DFT results

At the LDA level, BaPbCu₄O₄ (I4̄m2, no. 119) (remark: doubtful) shows a hole effective mass (harmonic mean over directions) of 2.063 m0.
At the GGA-PBE level, GeSiO₄ (P6₃, no. 173) ((0001) plane strained biaxially by -3%, remaining dimensions unchanged) shows an average nearest-neighbour interatomic distance of 1.640 Å, a minimum distance from O to its nearest neighbors of 1.607 Å and a longest O bond length in the first coordination shell of 1.746 Å.
According to GGA-PBE, Fe₂Ni (P3̄m1, no. 164) (-2.4% equibiaxial strain in (0001)) has a N(E) within ~0.2 eV of E_F of 1.219 states/eV per atom, a mean Fermi speed of 2.716 10⁵ m/s, a spin polarization near E_F of -59.35 %, a largest single-site spin moment (m_max) of 2.480 μ_B and a mean biaxial stress (tension positive) of -10.94 GPa.
At the LDA level, hexagonal MoP (-2% uniaxial strain parallel to [112̄0]) shows a N(E) within ~0.2 eV of E_F of 0.365 states/eV per atom, a mean Fermi speed of 6.540 10⁵ m/s, a strain energy per atom of 5.447 meV atom⁻¹ and a uniaxial stress (+ tensile, − compressive) of -6.332 GPa.
According to LDA, Cs₂Pb₂Cl₃Br₃ (Pmmm, no. 47) (+1.6% uniaxial strain parallel to [010]) has a hole effective mass (harmonic mean over directions) of 0.156 m0.
At the r²SCAN level, Sc₂GaN₃ (P3̄m1, no. 164) ((0001) plane strained biaxially by +2.4%, remaining dimensions unchanged) shows an average nearest-neighbour interatomic distance of 2.228 Å, a minimum distance from Sc to its nearest neighbors of 2.249 Å and a longest Sc bond length in the first coordination shell of 2.270 Å.
At the GGA-PBE level, AlInN₂ (P4/mmm, no. 123) (fixed ScInN₂ cell) shows an average nearest-neighbour interatomic distance of 2.301 Å and an average of the 6 shortest interatomic distances from the Al site of 2.310 Å.
At the LDA level, Al₂BAs₃ (P3m1, no. 156) shows a computed band gap E_g of 0.4 eV.
According to r²SCAN, AlB2-type MgB₂ (+3% uniaxial strain parallel to [11̄00]) has a density of states at the Fermi level of 0.220 states/eV per atom, a mean Fermi speed of 8.779 10⁵ m/s, a strain energy per atom of 10.94 meV atom⁻¹ and a uniaxial stress (+ tensile, − compressive) of 12.38 GPa.
According to MACE-MPA-0 (machine-learned potential), Ca₂CoAg (P4/mmm, no. 123) has a second-order elastic constant C44 of 24.61 GPa, a Poisson's ratio (Hill) of 0.279, a longitudinal sound speed in the polycrystalline material of 3.818 km/s, a v_t (polycrystal) of 2.114 km/s and a θ_D from elastic constants of 246.8 K.
According to GGA-PBEsol, InGaAl₄N₆ (Cm, no. 8) (uniaxial strain ∥ [010]: -2.25%, transverse dimensions constant) (remark: doubtful) has a hole effective mass (harmonic mean over directions) of 1.252 m0.
According to LDA, rock-salt YSe has a second-order elastic constant C44 of 16.54 GPa.
According to MACE-MPA-0 (machine-learned potential), hematite (Fe₂O₃) has a cell volume per atom of 11 Å^3/atom. When Fe2O3 (R-3c) is measured, the volume is 10.06 Å³/atom (diffraction).
At the GGA-PBE level, CuPt-ordered GaInAs₂ (R3m, no. 160) shows a cell volume per atom of 27 Å^3/atom.
At the HSE level, stannite Cu₂CdSiTe₄ shows a computed minimum vertical band gap of 1.266 eV.
At the MACE-MPA-0 (machine-learned potential) level, YNbSi₄ (I4/mmm, no. 139) shows a lowest Γ-point phonon frequency excluding acoustic modes (imaginary reported as negative) of -77.09 cm-1.
At the GGA-PBEsol level, CsKMgSe₂ (P4̄m2, no. 115) shows a ΔE_f of -0.8 eV atom⁻¹.
According to GGA-PBE, CrAuAg (Cmcm, no. 63) has a total magnetic moment per atom of 0.0 μB per atom.
According to GGA-PBEsol, RbLiTaNbO₆ (R3m, no. 160) has an electron band mass of 0.72 m0.
According to HSE06@PBE, PbSnP2 (R3m) has a computed minimum vertical band gap of 1.224 eV.
According to SevenNet-0 (machine-learned potential), Sb₂CoNiO₆ (P4mm, no. 99) has a lowest Γ-point phonon frequency excluding acoustic modes (imaginary reported as negative) of -140.7 cm-1.
At the GGA-PBE level, AlGaP₂ (P3m1, no. 156) shows a theoretical density of 3.157 g/cc, an average nearest-neighbour interatomic distance of 2.381 Å, a length of lattice vector a of 3.884 Å, a c of 6.389 Å and an average of the 4 shortest interatomic distances from the Al site of 2.381 Å.
According to SevenNet-l3i5 (machine-learned potential), Li₂TaNbSe₆ (R3̄, no. 148) has a compression modulus of 48 GPa.
At the GFN1-xTB (tight binding) level, Si₂CN₄ (Aea2, no. 41) (+1% equibiaxial strain in (001)) shows a cell volume per atom of 14 Å^3/atom.
According to MS2, Pb₃ZrTi₂O₉ (P4mm, no. 99) (+2.25% equibiaxial strain in (001)) has a computed band gap E_g of 2.0 eV.
At the GGA-PBE level, CuCdGe₂O₆ (R3, no. 146) shows a ΔE_f of -1.2 eV atom⁻¹.
According to GGA-PBEsol, monoclinic WO₃ (P2₁/c, no. 14) (+1.2% equibiaxial strain in (100)) (remark: doubtful: the result may have an error that comes from the set-up or the analysis) has a longest O bond length in the first coordination shell of 2.006 Å.
According to GGA-PBE, gamma-TiAl (P4/mmm, no. 123) (at p = 6 GPa) has a N(E) within ~0.2 eV of E_F of 0.877 states/eV per atom and a mean Fermi speed of 3.756 10⁵ m/s.
At the GGA-PBE level, Ta₄Ti₃C₇ (Cm, no. 8) (-3% equibiaxial strain in (001)) shows a N(E) within ~0.4 eV of E_F of 0.285 states/eV per atom.
At the MACE-MPA-0 (machine-learned potential) level, Pb₂SnTiO₆ (P4mm, no. 99) shows a lowest Γ-point phonon frequency excluding acoustic modes (imaginary reported as negative) of 24.95 cm-1.
At the GGA-PBEsol level, Pb2CGe (Pmn21) shows a N(E) within ~0.2 eV of E_F of 0.153 states/eV per atom.
According to optB88-vdW, B2 AlRh (Pm3̄m, no. 221) has a cell volume per atom of 14 Å^3/atom.